DFT results

* Fe<sub>2</sub>GaSi [Fm-3m, cubic]: DFT (r2SCAN) average volume per atom 11.0 A^3/atom
* LiGaTe<sub>2</sub> [P4<sub>1</sub>2<sub>1</sub>2, tetragonal]: hybrid DFT (HSE06) calculated electronic band gap 2.15 eV; vs measured: LiGaTe2 (I-42d): band gap 2.41 eV
* ZrNi<sub>2</sub>Si<sub>3</sub> [I4/mmm, tetragonal]: DFT (r2SCAN) average volume per atom 13.9 A^3/atom
* NaSbSe<sub>2</sub> [R-3m, rhombohedral]: hybrid DFT (HSE06) calculated minimum direct band gap 1.38 eV; vs measured: NaSbSe2 (Fm-3m): band gap 1.3 eV (298 K, approximate)